Computed values

LDA gives Cd1 Pb1 Sn1 Te3 (No. 156) a density of states within about 0.4 eV of the Fermi level of 0.236 states/eV per atom.
PBEsol predicts that Cl replacing Se (next to 1 Cd and 3 Zn) in ordered Cd0.5Zn0.5Se (No. 156) (with 25% chlorine) has a calculated widest gap near the Fermi level of 0.221 eV and a calculated gap between filled and empty levels of 0.000 eV. Experimentally, undoped Cd0.5Zn0.5Se (alloy, F-43m) has a band gap of 2.1 eV (experimental value quoted from Adachi's 2009 compilation).
PBE gives ordered Mg0.5Zn0.5O (No. 156) a formation energy of -2.02 eV/atom.
r2SCAN predicts that the (001) surface of simple cubic Ge (Pm-3m) (10.8 Å film) has a calculated band gap of 0.00 eV.